Simulation summary

crystal	symmetry	theory	ΔH_f [eV/atom]	measured
tetragonal Ta₂Pd₉Ag	P4/mmm, No. 123	r2SCAN meta-GGA	-0.39	-
Cu3Au-type PtCu₃	-	r2SCAN meta-GGA	-0.16	formation enthalpy -43.2 kJ/mol, or -0.112 eV per atom
monoclinic CaWO₄	P2₁/c, No. 14	r2SCAN meta-GGA	-2.73	CaWO4 (scheelite, I41/a): formation enthalpy -1645.2 kJ/mol (298.15 K)
tetragonal ordered Ba₀.₇₅Sr₀.₂₅Cl₂	I4/mmm, No. 139	r2SCAN+rVV10	-2.99	-
Tl2BiF5	Immm	r2SCAN meta-GGA	-2.22	-
SrPd2Ag10	Fmmm	r2SCAN meta-GGA	-0.13	-
orthorhombic Cs₂Li₃FeO₄	Ibam, No. 72	r2SCAN+U	-1.83	-
monoclinic HgGaAlSe₂S₂	C2, No. 5	r2SCAN+rVV10	-0.76	-